Simulation summary

potassium aurate (KAuO2) (Cmce); HSE06 hybrid DFT; calculated least direct gap 3.42 eV
silver orthovanadate (Ag3VO4) (Pnma); HSE06 hybrid DFT; calculated least direct gap 2.35 eV; density 5.76 g/cm³; energy above competing phases 17 meV/atom
SrZr2N2S2 (R-3m); HSE06 hybrid DFT; calculated least direct gap 2.86 eV; calculated band gap with spin-orbit coupling 2.37 eV
Ga2CuPS2 (I-4m2); HSE06 hybrid DFT; calculated least direct gap 1.63 eV
FeP3N6 (P6_3mc); r2SCAN+rVV10; calculated least direct gap 1.28 eV
AcSbS3 (Pnma), spin polarisation off; r2SCAN+rVV10; calculated least direct gap 1.30 eV
Sr2Y2CP2 (Cc); r2SCAN meta-GGA; calculated least direct gap 1.16 eV
TaHfLuLiO5N (P2_1); r2SCAN meta-GGA; calculated least direct gap 3.80 eV
Sc4C2SBrCl (P63mc); HSE06 hybrid DFT; calculated least direct gap 1.66 eV
SnCd2GeP4 (I-4); HSE06 hybrid DFT; calculated least direct gap 1.40 eV
NiCoSnO5 (Cc); r2SCAN+U+rVV10; calculated least direct gap 0.52 eV
ordered Ge0.5Si0.5S2 (I-4); HSE06 hybrid DFT; calculated least direct gap 3.81 eV
Ga2Te5 (I4/m); HSE06 hybrid DFT; calculated least direct gap 1.55 eV; calculated band gap with spin-orbit coupling 1.44 eV [lab value: Ga2Te5 (I4/m): smallest direct gap 1.36 eV (film, optical absorption corrected for scattering)]
V3LiO4 (P4_122); r2SCAN+U; calculated least direct gap 0.37 eV
Ruddlesden–Popper Fe2Sr3O5F2; HSE06 hybrid DFT; calculated least direct gap 3.70 eV; density 5.06 g/cm³; energy above competing phases 28 meV/atom
B5O3N3 (Ama2); HSE06 hybrid DFT; calculated least direct gap 6.10 eV